| crystal | space group | theory | average volume per atom [Å³/atom] | measured |
|---|---|---|---|---|
| SnTa$_{2}$O$_{6}$ | P$\bar{1}$, no. 2 | r²SCAN | 15 | SnTa2O6 (Cc): volume 12.85 Å³/atom (diffraction) |
| ThB$_{2}$O$_{5}$ | P2$_{1}$/c, no. 14 | PBE0 | 10 | ThB2O5 (C2/c): volume 12.59 Å³/atom (diffraction) |
| MnTi$_{3}$O$_{8}$ | P2, no. 3 | r²SCAN+U | 10 | - |
| spinel MnTi$_{2}$O$_{4}$ | - | r²SCAN | 11 | - |
| Zn3BeTe4 | Cmcm | r²SCAN+rVV10 | 28 | - |
| Pt$_{2}$Nb$_{4}$N$_{3}$ | P$\bar{3}$m1, no. 164 | r²SCAN | 13 | - |
| Cu$_{2}$Pd$_{8}$GaRh$_{2}$Te$_{20}$Cl$_{3}$ | P$\bar{3}$m1, no. 164 | r²SCAN+rVV10 | 26 | - |
| RbHg$_{4}$In$_{2}$Ga$_{3}$Se$_{6}$S$_{6}$ | P1, no. 1 | r²SCAN | 27 | - |